DFT results

| Compound | Symmetry | System | Theory | Remark | Result | lab value |
|---|---|---|---|---|---|---|
| ordered Hf0.5Zr0.5C | P4/nmm | - | r2SCAN | - | bulk modulus 238 GPa | - |
| ordered AcHg0.5Zn0.5 | Fm-3m | - | r2SCAN | - | volume 31.4 Å³ per atom | - |
| CsWN2 | Fd-3m | - | r2SCANh | - | volume 20.6 Å³ per atom | - |
| Ca2Ni3Rh | R-3m | - | r2SCAN+rVV10 | - | density 6.44 g/cm³; energy above competing phases -9 meV/atom; cohesive energy 4.39 eV/atom; states at Fermi level 0.52 per eV per atom | - |
| Pb4Bi2Te7 | R-3m | - | r2SCAN+rVV10 | - | volume 34.5 Å³ per atom | - |
| Ta3AlB8 | P6/mmm | - | r2SCAN | - | mean surface energy of the equilibrium shape 1.60 J/m²; share of the equilibrium shape on its main form of face 58 %; flatness of the equilibrium shape 1.078; elongation of the equilibrium shape 1; sphericity of the equilibrium shape 0.91; formation energy of a 5 nm particle -0.376 eV per atom | - |
| perovskite YGaO3 | Pnma | (001) surface | r2SCAN+rVV10 | - | surface energy 1.79 J/m² | - |
| Ti3Pd7 | C2/m | - | r2SCAN | - | density 9.89 g/cm³; energy above competing phases 27 meV/atom; cohesive energy 4.90 eV/atom; states at Fermi level 0.56 per eV per atom | - |
| CaMg7Zn4O12 | P3m1 | - | r2SCANh | - | formation energy -2.50 eV per atom | - |
| RhMo7Se16 | P1 | - | r2SCAN+rVV10 | - | bulk modulus 46 GPa | - |
| C14 Laves phase KAu2 | P6_3/mmc | (0001) face | r2SCAN | - | work function 2.74 eV | - |
| Y4MgS2 | Cmcm | - | r2SCAN | the magnetic order is undecided | magnetic moment 0.07 μB per atom | - |
| Cs5P2I | I4/mcm | (1 1 2) face | r2SCAN+rVV10 | may be polar | surface energy 0.25 J/m² | - |
| Ra2CaOsO6 | Fm-3m | - | r2SCAN | - | density 8.53 g/cm³; energy above competing phases -105 meV/atom; cohesive energy 5.49 eV/atom; states at Fermi level 0.54 per eV per atom | - |
| Sr5Tl3 | I4/mcm | (112) surface | PBEsol | - | work function 2.61 eV | - |
| Ag8Cd4Ge3NbTe12Se4 | Cm | - | r2SCAN+rVV10 | the magnetic order is undecided | largest atomic moment 0.61 μB; magnetisation 0.01 T; lead of parallel spins over the best other order -11 meV per magnetic atom | - |
| Bi3InSe6 | R3m | - | HSE06 | - | computed band gap 0.98 eV | Bi1.5In0.5Se3 (alloy, R-3m): band gap = 0.6 eV (film, optical) |
| monoclinic Ga2S3 | - | (0 1 0) face | band alignment in G0W0 (on r2SCAN's bands) | - | ionisation energy by G0W0 at the most stable face 7.20 eV; electron affinity by G0W0 3.82 eV | - |
| Na2In2SiS6 | Cc | - | DD-r2SCANH with spin-orbit coupling | - | excess of the least direct gap over the band gap by DD-r2SCANH 0.00 eV | - |
| ordered In0.75Al0.25P | I-42m | - | HSE06 | - | formation energy -0.43 eV per atom | - |
| Ag2MgGeO4 | I-4 | neutral magnesium monovacancy (V_Mg), Mg-rich | r2SCAN | - | formation energy 8.03 eV | - |
| ordered Cd0.2Zn0.8Te | I-4 | - | r2SCAN | - | volume 29.8 Å³ per atom | - |
| TbBi2O4Br | P4/mmm | (0 0 1) face | r2SCAN+rVV10 | 4f levels left out | semilocal electron affinity 5.28 eV; semilocal ionisation energy 6.99 eV | - |
| ErTl7 | P4/mmm | - | r2SCAN+rVV10 | - | volume 27.3 Å³ per atom | - |